DFT results

formula, space group, case, measured, functional, result
B1 Fe1 O4 Sn1, Pnma, -, -, r²SCAN+U+rVV10, calculated band gap 1.68 eV
Ni12Be5AlSi6, P3, "(0001) surface, no spin", -, DFT (r2SCAN), surface energy 2.12 J/m2
Ga2 Mo1 O5, P2_1/c, -, -, DFT (r2SCAN), calculated band gap 0.00 eV
C1 Mo1 Re1, Pna2_1, -, -, DFT (r2SCAN), formation energy 0.08 eV/atom
Al3 Co2 Cu1, P4/mmm, -, -, DFT (r2SCAN), magnetic moment 0.00 μB/atom
In2 Sn5 V3, P4/mbm, -, -, DFT (r2SCAN), volume 21.9 Å³/atom
mercury thioindate thiospinel, -, -, density = 5.79 g/cm³ (spinel), r²SCAN+rVV10, density 5.74 g/cm³; energy above competing phases -32 meV/atom; cohesive energy 3.26 eV/atom
ScFeC2, P63/mmc, -, -, DFT (PBEsol), largest atomic moment 1.35 μB; magnetisation 0.43 T; size of the spin polarisation at Fermi level 5 %; lead of parallel spins over the best other order 7 meV per magnetic atom
Bi4O5S, C2/m, -, -, r²SCAN+rVV10, volume 17.5 Å³/atom
manganese disulphide, P4_2/nmc, "double counting: fixed, bands: r2scan, kelvin: 300", MnS2 (Pa-3): band gap = 2.0 eV (approximate value quoted from Zhou et al.), "r²SCAN+DMFT at 300 K with a fixed double counting, paramagnetic", paramagnet's gap by DMFT 0.0 eV; paramagnet's largest lasting local moment along one axis by DMFT 1.38 μB; largest instantaneous local moment along one axis by DMFT 2.50 μB
Ba1 Fe2 N4 Ni2, P2_1/m, -, -, DFT (r2SCAN), energy above competing phases 97 meV/atom; cohesive energy 4.68 eV/atom; states at Fermi level 0.27 per eV per atom
sulfoapatite Ba10(PO4)6S, -, -, -, hybrid DFT (HSE06), calculated band gap 4.25 eV
Hf1 O3 Zn1, P2_1, -, -, DFT (r2SCAN), volume 11.7 Å³/atom
NbGe6, P3, -, -, DFT (r2SCAN), formation energy 0.00 eV/atom
Al1 Hf2 Mn3, R-3m, -, -, DFT (r2SCAN), formation energy -0.28 eV/atom
Ir1 La1 S3, Pnma, -, -, r²SCAN+rVV10, volume 19.4 Å³/atom
ordered Hg0.25Cd0.75Te, P-43m, "temperature: 300, mass of: Hg, mass: 112.4", -, "Boltzmann equation in r²SCAN+rVV10, with Hg's mass set to 112.4", "share of the lattice thermal conductivity that is tunnelling between modes at 300 K by the Boltzmann equation in r2SCAN, with one element's mass changed 6.68 %; share of the heat-carrying phonons' scattering that is by four-phonon collisions at 300 K by the Boltzmann equation in r2SCAN, with one element's mass changed 38.0 %; free path beyond which half of the heat is carried at 300 K by the Boltzmann equation in r2SCAN, with one element's mass changed 32.6 nm; lattice thermal conductivity along a at 300 K by the Boltzmann equation in r2SCAN, with one element's mass changed 1.79 W/(m K); lattice thermal conductivity along b at 300 K by the Boltzmann equation in r2SCAN, with one element's mass changed 1.79 W/(m K); lattice thermal conductivity along c at 300 K by the Boltzmann equation in r2SCAN, with one element's mass changed 1.79 W/(m K)"
CoScSe, Pnma, -, -, r²SCAN+rVV10, calculated band gap 0.00 eV
As2 Ba3 In1 Li1 O5 Sc2, I-4m2, "light: sun, lifetime: 1, gap: HSE06, bands: semilocal", -, AMSET (on r²SCAN's bands), mobility of electrons in the cell 44.9 cm²/(V s); mobility of holes in the cell 18.0 cm²/(V s)
B2 Ca1 O6 Te1, P1, -, -, DFT (r2SCAN), density 3.85 g/cm³; energy above competing phases 82 meV/atom; cohesive energy 5.68 eV/atom
Ni1 O5 V2, C2/c, -, -, r²SCAN+U, density 4.18 g/cm³; energy above competing phases 47 meV/atom
wurtzite magnesium telluride, -, -, "band gap = 3.49 eV (β, wurtzite, direct)", hybrid DFT (HSE06), calculated least direct gap 3.38 eV
Sc2W3N6, P63/mmc, -, -, DFT (r2SCAN), formation energy -0.91 eV/atom
Ca2Sb2O7, P3121, -, -, DFT (r2SCAN), shear modulus 93 GPa; Young's modulus 233 GPa
bismuth sesquioxide, P-3m1, -, -, DFT (r2SCAN), magnetic moment 0.00 μB/atom
Cr(NH3)4ICl2, C2/m, -, -, r²SCAN+rVV10, volume 11.5 Å³/atom
Ir2 O7 V1, P4/nmm, -, -, r²SCAN+rVV10, volume 12.0 Å³/atom
CsClO4, P4/nmm, -, -, hybrid DFT (HSE06), calculated band gap 7.59 eV
Be3 Fe1 Pd2, P4/mmm, -, -, DFT (r2SCAN), bulk modulus 166 GPa
Co1 Cu1 Se2, P-42m, (110) facet, -, DFT (r2SCAN), surface energy 0.58 J/m2
LaHfO, Pmma, -, -, DFT (r2SCAN), formation energy -2.02 eV/atom
H4 Nd1 Pd3, P-4n2, -, -, r²SCAN+rVV10, volume 10.7 Å³/atom